* K4Nb2S11 (C2): r²SCAN+rVV10 volume per atom 26.6 Å³ per atom; vs lab value: K4Nb2S11 (Pca21): volume 25.87 Å³/atom (293 K, diffraction)
* cubic ordered Cs0.5Rb0.5PdF3 (Fm-3m, #225), transition: Néel: r²SCAN linear response, Monte Carlo AFM transition temperature T_N from linear-response Jij 784 K
* rhombohedral Sr2PCl (R-3m, #166): HSE06 theoretical Eg^dir 2.38 eV
* BaFe3Ti4O12 (Im-3): r²SCAN+U crystallographic density Dx 5.28 g/cm3, decomposition energy ΔEd (compound minus competing phases) 62 meV/atom
* monoclinic MnTiF8 (C2/m, #12): r²SCAN+U crystallographic density Dx 3.41 g/cm3, decomposition energy ΔEd (compound minus competing phases) 57 meV/atom
* tetragonal Cr5GaSi2 (I4/mcm, #140): r2SCAN crystallographic density Dx 6.16 g/cm3, decomposition energy ΔEd (compound minus competing phases) 47 meV/atom, atomization energy per atom 3.83 eV atom⁻¹, density of states at the Fermi energy 0.64 per eV per atom
* tetragonal PuMnH8 (P-4n2, #118): r2SCAN volume per atom 7.1 Å³ per atom
* CaZnH4 (Cmcm): r2SCAN crystallographic density Dx 2.50 g/cm3, decomposition energy ΔEd (compound minus competing phases) 15 meV/atom, atomization energy per atom 2.50 eV atom⁻¹